PBEsol run on InGaAl2O6 (R3) finished: calculated band gap = 2.9 eV
GW (G₀W₀@LDA) run on CsCl-type CsBr (Pm-3m) finished: calculated band gap = 6.7 eV [experiment: band gap = 7.3 eV]
AM05 run on zincblende InBi, -2.4% (110) biaxial strain finished: calculated band gap = 0.0 eV
rev-vdW-DF2 run on HfSSe (P3m1) finished: calculated band gap = 0.6 eV
PBEsol run on HfTi7N8 (P2/m, #10), -1% (100) biaxial strain finished: calculated band gap = 0.0 eV
PBE run on AlSi2O6 (C222, #21), -1% (001) biaxial strain finished: calculated band gap = 0.0 eV
RPBE run on PbSrZrSnO6 (P4/mmm, #123) finished: calculated band gap = 2.2 eV
PW91 run on rocksalt HgTe (Fm-3m, #225) finished: calculated band gap = 0.0 eV [experiment: HgTe (F-43m): band gap = 0 eV (a semimetal, at an unstated temperature)]
r2SCAN run on NbTi2W3N6 (P3m1) finished: calculated band gap = 0.0 eV
LDA run on NaNbO2S (P4/mmm, #123), external pressure of 5 GPa finished: calculated band gap = 0.9 eV
r2SCAN run on InScAl2N4 (P-42m), on the lattice of InGaAl2N4 finished: calculated band gap = 3.0 eV
GW (G₀W₀@PBE) run on hexagonal La2O2S, shear strain of +6.75% between the [11-20] and [1-100] directions finished: calculated band gap = 4.4 eV
LDA (VWN) run on YScSi2O7 (C2, #5), +3% (010) biaxial strain finished: calculated band gap = 4.4 eV
PBEsol run on D019 Ti3Ga, +0.75% (0001) biaxial strain finished: calculated band gap = 0.0 eV
r2SCAN run on TiCoNi3Si10 (R3m, #160) finished: calculated band gap = 0.0 eV
r²SCANh run on Cs2MnTe2 (Ibam, #72) finished: calculated band gap = 2.8 eV